DFT results

[r2SCAN+rVV10] Y2GeTe4 (R-3m): volume = 32.3 Å3/atom
[r²SCAN] KZr2ON2 (P3m1): volume = 13.8 Å3/atom
[r2SCAN+rVV10] SrIn₂GeN₄ (#121): volume = 14.5 Å3/atom
[r2SCAN+rVV10] Ba3Sr(O2)4 (C2/m): volume = 15.7 Å3/atom
[r2SCAN+rVV10] alpha-GaGeTe: volume = 27.8 Å3/atom
[HSE06] Ga3AlSbAs3 (Pmm2): volume = 24.3 Å3/atom
[r²SCAN] Heusler Ru₂NbGa: volume = 14.6 Å3/atom
[r²SCAN] Y2ZnSe4 (P63mc): volume = 27.1 Å3/atom
[r²SCAN] Y₃ZrTiPt₃ (#162): volume = 21.5 Å3/atom
[r²SCAN] PrRuSi (#129): volume = 21.0 Å3/atom [lab value: volume 20.15 Å³/atom (diffraction)]
[r²SCAN] GdNi₃ (#156): volume = 14.3 Å3/atom [lab value: GdNi3 (R-3m): volume 14.70 Å³/atom (diffraction)]
[r²SCAN] Ca₁₅MgIn₃₁AlO₆₄ (#160): volume = 14.1 Å3/atom
[r²SCAN] BaSr₃HfSnO₇S (#12): volume = 16.5 Å3/atom
[r²SCAN] MgCoSnO₄ (#74): volume = 11.5 Å3/atom
[r²SCAN] GaTi4Ge3Te4 (P-42m): volume = 19.5 Å3/atom
[r²SCAN] MnCo2 (P-3m1): volume = 11.8 Å3/atom
[r2SCAN+U] Lu₇MgW₄O₂₄ (#1): volume = 11.8 Å3/atom
[r²SCAN] DyFeSi (P4/nmm): volume = 18.0 Å3/atom
[r²SCAN] Ta₃Os (#129): volume = 16.9 Å3/atom
[r²SCAN] CoAl₃ (#194): volume = 13.8 Å3/atom
[B3LYP] TlCu₁₆Al₁₅Te₁₆S₁₆ (#1): volume = 24.1 Å3/atom
[r²SCAN] rock-salt ZnO (#225): volume = 9.7 Å3/atom [lab value: ZnO (P63mc): volume 11.80 Å³/atom (diffraction)]
[r²SCAN] CeSc₂In₉(BO₃)₁₂ (#149): volume = 10.7 Å3/atom
[HSE06] CaGeN₂ (#166): volume = 11.1 Å3/atom